First-principles data

Crystal; Space group; Case; measured; Method; Remark; Result
wurtzite cadmium telluride; P63mc; at 2 GPa; "CdTe (F-43m) at ambient pressure: thermal conductivity = 0.06 W/(cm K), or 6 W/(m K) (298 K, approximate value); CdTe (sphalerite, F-43m) at ambient pressure: thermal conductivity = 5.85 W/(m K) (300 K)"; PBEsol; -; "lowest optical phonon at the zone centre (negative if imaginary) 24.12 cm⁻¹; mean lattice thermal conductivity at 300 K 3.559 W/(m K); lattice thermal conductivity across the c axis at 300 K 3.302 W/(m K); mean lattice thermal conductivity at 300 K with a single isotope of each element 3.611 W/(m K)"
PtSn3S7Se; R3m; -; -; PBEsol; doubtful; "mean electronic relative permittivity 8.300; mean lattice thermal conductivity at 300 K 7.921 W/(m K); lattice thermal conductivity across the c axis at 300 K 6.743 W/(m K); lattice thermal conductivity along the c axis at 300 K 10.28 W/(m K); mean lattice thermal conductivity at 300 K with a single isotope of each element 8.063 W/(m K); long-wavelength refractive index (mean over directions) 2.881"
CsLi5Bi2; P3m1; -; -; r2SCAN; -; formation energy -0.58 eV per atom
NaLaRuH6 (sodium lanthanum ruthenium hydride); F-43m; -; -; LDA; doubtful: it includes the strain energy of another functional's geometry; formation energy -0.64 eV per atom
InBiO3 (indium bismuth oxide); R-3; -; -; TASK; -; calculated band gap 2.91 eV
In5Al2As7 (indium aluminum arsenide); R3m; -; -; r2SCAN; -; "lowest optical phonon at the zone centre (negative if imaginary) 27.73 cm⁻¹; mean lattice thermal conductivity at 300 K 17.18 W/(m K); lattice thermal conductivity across the c axis at 300 K 19.13 W/(m K); lattice thermal conductivity along the c axis at 300 K 13.29 W/(m K); mean lattice thermal conductivity at 300 K with a single isotope of each element 17.21 W/(m K)"
Ag2ZnSiS4; Pc; +3% biaxial strain in the (010) plane, other dimensions held; -; LDA; -; "energy relative to the unstrained cell 19.04 meV/atom; mean in-plane stress, positive in tension 4.818 GPa"
Hf2SnN MAX phase; P63/mmc; -; -; SevenNet-0 (machine-learned potential); without LO-TO splitting; highest zone-center phonon 406 cm⁻¹
CsCu3O2 (cesium copper oxide); P-3m1; -; -; PBEsol; -; formation energy -0.74 eV per atom
TiGe; P63/mmc; -; -; PBEsol; -; volume 17.0 Å³ per atom
In6N3PAs2; P31m; at 8 GPa; -; PBEsol; -; volume 19.2 Å³ per atom
Ru-Zn-Ga compound RuZnGa2; P4/mmm; -; -; PBEsol; -; lowest optical phonon at the zone centre (negative if imaginary) 68.85 cm⁻¹
BaAl2H2 (barium aluminum hydride); P-3m1; on the lattice of BaGa2H2; -; r2SCAN; doubtful; "resistivity from phonons at 300 K (in the basal plane) 25.79 μΩ cm; resistivity from phonons at 300 K (along c) 39.73 μΩ cm; electron-phonon coupling constant λ 0.086; electrons' mean free path at 300 K 34.90 nm"
Zr3V2NbN6 (zirconium vanadium niobium nitride); P3m1; -; -; r2SCAN; -; volume 10.7 Å³ per atom
NbTa5C6 (niobium tantalum carbide); P-3m1; -; -; PBEsol+DMFT; -; calculated band gap 0.00 eV
Al5P4Sb; Imm2; on the lattice of Ga5P4Sb; -; AM05; -; calculated band gap 0.49 eV
Ir5Tl; Cmmm; -; -; PBEsol+SOC; -; density of states within about 0.2 eV of the Fermi level 1.081 states/eV per atom
MgCdZn3S5 (magnesium cadmium zinc sulfide); R3m; +1% uniaxial strain along [1-100]; -; HSE06; -; calculated smallest direct gap 2.863 eV
indium niobate; Pnc2; -; InNbO4 (P2/c): highest zone-centre phonon = 817 cm⁻¹ (powder, Raman spectroscopy); r²SCAN+D3(BJ)-ATM; without LO-TO splitting; highest zone-center phonon 840 cm⁻¹
V-Cr-Ni compound V4CrNi; P4/mmm; -; -; PET-OMat-S (machine-learned potential); -; formation energy -0.06 eV per atom
Au2B2STe2Se; C2; -; -; v2-sregTM; -; calculated band gap 0.78 eV
Mg-Sc-Ag-Ni compound MgScAgNi; F-43m; -; -; PET-OMat-S (machine-learned potential); -; bulk modulus 85 GPa
La2Ge2Se; R-3m; at 8 GPa; -; LDA; without LO-TO splitting; highest zone-center phonon 236 cm⁻¹
Mn-Ru-Al-In compound Mn2Ru4Al3In3; I4/mmm; on the lattice of Mn2Fe4Al3In3; -; HSE06; -; "density of states within about 0.4 eV of the Fermi level 0.445 states/eV per atom; spin polarisation near the Fermi level -34.99 %; largest spin moment on one atom 4.403 μB"